Calculated properties

According to PET-OMat-S (machine-learned potential), cubic Ba3La (Fm-3m) (remark: without LO-TO splitting) has a highest Γ-point phonon frequency of 75 cm^-1.

According to SOGGA11, SnGeSiO6 (P312) (remark: without LO-TO splitting) has a highest Γ-point phonon frequency of 748 cm^-1.

At the HSE06 hybrid DFT level, tetragonal HfV2WO10 (P4) (remark: without LO-TO splitting) shows a highest Γ-point phonon frequency of 1037 cm^-1.

At the r2SCAN meta-GGA level, tetragonal InGa2PBi2 (I-4m2) (remark: without LO-TO splitting) shows a highest Γ-point phonon frequency of 290 cm^-1.

At the r2SCAN meta-GGA level, tetragonal CdO (cadmium monoxide) (P42/mnm) (remark: without LO-TO splitting) shows a highest Γ-point phonon frequency of 500 cm^-1. Measurements on CdO (rocksalt, Fm-3m) find a highest zone-centre phonon of 262 cm⁻¹ (infrared measurements).

According to HSE06 hybrid DFT, rhombohedral KBiSTe (R3m) (remark: without LO-TO splitting) has a highest Γ-point phonon frequency of 208 cm^-1.

At the r2SCAN meta-GGA level, cubic CsBH4 (cesium tetrahydridoborate) (F-43m) (remark: without LO-TO splitting) shows a highest Γ-point phonon frequency of 2351 cm^-1. Experimentally, CsBH4 (Fm-3m) has a highest zone-centre phonon of 2287 cm⁻¹ (powder, 295 K, Raman).

According to SevenNet-0 (machine-learned potential), MnRu2As (Fm-3m) (remark: without LO-TO splitting) has a highest Γ-point phonon frequency of 229 cm^-1.

At the HSEsol level, tetragonal TiAl (titanium monoaluminide) (P4/mmm) (on the lattice of MnAl) (remark: without LO-TO splitting) shows a highest Γ-point phonon frequency of 370 cm^-1.

At the DFT (PBEsol) level, tetragonal LaNiBN (P4/nmm) (remark: without LO-TO splitting) shows a highest Γ-point phonon frequency of 1007 cm^-1.

According to rigid-ion Morse (force field), Sr3Al2O6 (I4/mmm) (remark: without LO-TO splitting) has a highest Γ-point phonon frequency of 746 cm^-1.

At the MACE-MPA-0 (machine-learned potential) level, tetragonal Sc4Ti2MgZnN2 (I4/mmm) (remark: without LO-TO splitting) shows a highest Γ-point phonon frequency of 456 cm^-1.